Calculated properties

AlIn2N2Sb [P-3m1, No. 164] | r²SCAN | volume: 15.6 Å³ per atom
Al3GaN7Sc3 [R3m, No. 160], +2% uniaxial strain along [1-100] | r²SCAN | mean transverse strain: -0.423 %
FeMnNbSc [P42/mmc, No. 131] | r²SCAN | magnetic moment: 0.59 μB per atom
InGaN2 [P3m1] | PET-OMAD-S (machine-learned potential) | shear modulus (Hill average): 67.27 GPa | Young's modulus (Hill average): 175.5 GPa | elastic constant C11: 239.5 GPa | elastic constant C12: 105.3 GPa | elastic constant C13: 89.46 GPa | elastic constant C33: 300.6 GPa
Hf3InP [Cmcm, No. 63], +0.8% uniaxial strain along [010] | r²SCAN | volume: 20.8 Å³ per atom
Co4FeSi [C2/m, No. 12] | MACE-MPA-0 (machine-learned potential) | bulk modulus: 205 GPa
CdFe3O4 [R-3m, No. 166] | PBEsol+SOC | magnetic moment: 0.00 μB per atom
Al2Au5Ca2 [P4/mmm, No. 123], -0.5% biaxial strain in the (100) plane | BLYP | energy relative to the unstrained cell: -0.097 meV/atom | mean in-plane stress, positive in tension: -0.172 GPa
Ba3Zn2O5 [Immm] | CHGNet 0.3.0 (machine-learned potential) (remark: without LO-TO splitting) | highest zone-center phonon: 418 cm⁻¹
MgO6Sb2 [P-31m, No. 162] | GGA-PBEsol | calculated smallest direct gap: 2.264 eV; vs expt.: MgO6Sb2 (P42/mnm): optical gap 4.05 eV (the middle of three measurements from 3.86 to 4.3 eV, at an unstated temperature)
S2Se3TeW3 [Cm, No. 8], +6.75% shear strain between [100] and [010] | r2SCANh | onset of strong absorption (10 per μm): 2.352 eV | reflectance at 589 nm: 36.35 % | refractive index at 589 nm: 4.037 | extinction coefficient at 589 nm: 0.032 | refractive index at 193 nm: 2.337 | extinction coefficient at 193 nm: 2.422
Pb2SiSn3 [P3m1, No. 156], on the lattice of Sn3Ge2Si | r²SCAN | density of states within about 0.4 eV of the Fermi level: 0.146 states/eV per atom